compound; space group; system; observed; theory; remark; result
wurtzite InN; -; non-spin-polarized; InN (P63mc): volume 15.39 Å³/atom (diffraction); r2SCAN+rVV10; -; mean atomic volume 15 A^3/atom
Bi3OSe3; P63/m; -; -; HSE06 with spin-orbit coupling; -; HSE06 energy gap without minus with spin-orbit interaction 0.00 eV
ScRhO3(0 1 0) slab; P21/c; -; -; DFT (r2SCAN); may be polar; surface energy γ 2.0 J/m²
Sm2Fe4Co13; R3m; -; -; DFT (r2SCAN); -; heat of formation -0.1 eV per atom
3R-ZrCl2; R3m; -; ZrCl2 (phase not stated): formation enthalpy -120 kcal/mol (single crystal, 298.15 K); r2SCAN+rVV10; -; heat of formation -2.0 eV per atom
ThCr2Si2-type ScCo2Si2(1 0 3) slab; -; non-spin-polarized; -; DFT (r2SCAN); -; WF 4.5 eV
wurtzite-stannite Cu2ZnGeS4; -; -; -; hybrid DFT (HSE06); -; mean atomic volume 19 A^3/atom
CBrF3; P21/c; -; -; DD-RSH-CAM with spin-orbit coupling; -; calculated energy gap 9.5 eV